Measurements on Ba2YNbO6 (Fm-3m) find a highest zone-centre phonon of 806 cm⁻¹ (powder, Raman). When double perovskite barium yttrium niobate is calculated with PBEsol (remark: without LO-TO splitting), the top zone-centre optical mode is 799 cm^-1.
We ran WC on SrCaRu₂O₆ (#44) (-1% axial strain in the [100] direction) and found that its magnetization M is 0.36 μ_B/atom.
When ZrHf₂SiO₈ (#6) is calculated with r2SCAN, the mean atomic volume is 11.4 Å3/atom.
When TiMoRe₂ (#225) is calculated with PBE, the unit-cell edge length a is 6.249 Å, the density ρ is 14.05 g/cm^3, the mean nearest-neighbour (NN) spacing is 2.706 Å, the minimum first-shell coordination distance d_min of Mo is 2.706 Å and the longest Mo–neighbour distance in the first coordination sphere is 2.706 Å.